Computed values

As measured, undoped MgGeO3 (Pbca) has an optical gap of 5.68 eV (polycrystal, 295 K, diffuse reflectance). HSE06 predicts that Ag substituting for Mg in post-perovskite MgGeO3 (space group Cmcm) (1 in 6) has a calculated largest E$_{g}$ near the Fermi energy of 1.810 eV, a calculated ε(lowest unoccupied) − ε(highest occupied) of 1.797 eV, a net μ$_{spin}$ per cell of 1 μB and a maximum spin magnetic moment on a single atom of 0.483 μB. HISS+SOC predicts that a (100)-oriented surface of BaMg$_{2}$As$_{2}$ (space group I4/mmm) (4.3 Å film) has a calculated VBM–CBM gap of 1.9 eV.